Simulation summary

DFT-PBEsol run on ordered ZnS0.6Se0.4 (Cm) finished: calculated min. direct gap = 1.618 eV
DFT-PBE run on Al2 Ga3 N6 Sc1 (Cm), -0.75% [100] uniaxial strain finished: calculated min. direct gap = 2.658 eV
DFT-PBE run on cotunnite (PbCl2) (Pnma), +1.2% biaxial strain in the (010) plane finished: calculated min. direct gap = 3.800 eV; vs expt.: unstrained PbCl2 (orthorhombic, Pnma): band gap 4.88 eV (298 K)
DFT-HSE06 run on HfSiO4 (Cmmm) finished: calculated min. direct gap = 3.411 eV
GFN1-xTB (tight binding) run on rutile (TiO2), +2% [001] uniaxial strain finished: calculated min. direct gap = 1.450 eV; vs expt.: unstrained TiO2 (rutile, P42/mnm): smallest direct gap 3.2 eV
HSE06@PBE run on antifluorite Na2Se, +2% isotropic strain within the (110) plane finished: calculated min. direct gap = 2.811 eV
HSE06@PBE run on ordered In0.5Ga0.5N (P3m1), at 6 GPa finished: calculated min. direct gap = 1.377 eV; vs expt.: In0.5Ga0.5N (alloy, wurtzite, P63mc): band gap 1.75 eV (film, 295 K, optical absorption)
HSE06@PBE run on ordered WS1.5Se0.5 (P3m1) finished: calculated min. direct gap = 2.010 eV
PBE+D3(BJ) run on ordered Cd0.5Hg0.5S (R3m) finished: calculated min. direct gap = 0.187 eV
DFT-HSE06 run on S4 Se2 Zr3 (P-3m1) finished: calculated min. direct gap = 1.754 eV
DFT-PBE run on O4 Sc1 Ta1 (P21/c), cell parameters taken from YTaO4 finished: calculated min. direct gap = 3.423 eV
HSE06@PBE run on LiNbO3 (Pnma) finished: calculated min. direct gap = 4.514 eV; vs expt.: LiNbO3 (R3c): smallest direct gap 4.0 eV (single crystal, 298 K, direct transition)
PBE+D3 run on As1 P1, nanosheet finished: calculated min. direct gap = 0.735 eV
PBE+D4 run on Al3 As2 Sb1 (Cm) finished: calculated min. direct gap = 0.775 eV
PBE+U run on Ag1 F3 K2 (P-3m1) finished: calculated min. direct gap = 2.126 eV
r²SCAN0 run on Cs1 F6 Sc1 Tl2 (I4/m) finished: calculated min. direct gap = 6.389 eV
DFT-HSE06 run on Al2 N3 Sc1 (P63mc), cell parameters taken from GaAl2N3 finished: calculated min. direct gap = 4.500 eV
HSE06@PBE run on CsTlAs2F12 (P-1), -3.6% biaxial strain in the (001) plane finished: calculated min. direct gap = 6.342 eV
GW (G₀W₀@PBEsol) run on anatase-type ZrO2 (I41/amd), cell parameters taken from SnO2 finished: calculated min. direct gap = 5.902 eV; vs expt.: unstrained ZrO2 (monoclinic, P21/c): smallest direct gap 5.3 eV (electron energy loss spectroscopy)
HSE06@PBE run on MgGeO2 (Cm), at 2 GPa finished: calculated min. direct gap = 2.630 eV
GW (G₀W₀@LDA) run on Al1 O4 Ta1 (Cmmm), +2% isotropic strain within the (100) plane finished: calculated min. direct gap = 3.758 eV
DFT-r2SCAN run on ordered MgS0.6Se0.4 (R3m) finished: calculated min. direct gap = 3.346 eV
DFT-PBEsol run on YSc6InN8 (C2/m) finished: calculated min. direct gap = 0.311 eV
DFT-PBE run on tetragonal BaTiO3 (P4mm) finished: calculated min. direct gap = 2.385 eV; vs expt.: smallest direct gap 3.05 eV (tetragonal, single crystal, 298 K, from k^2 extrapolation, optical absorption edge)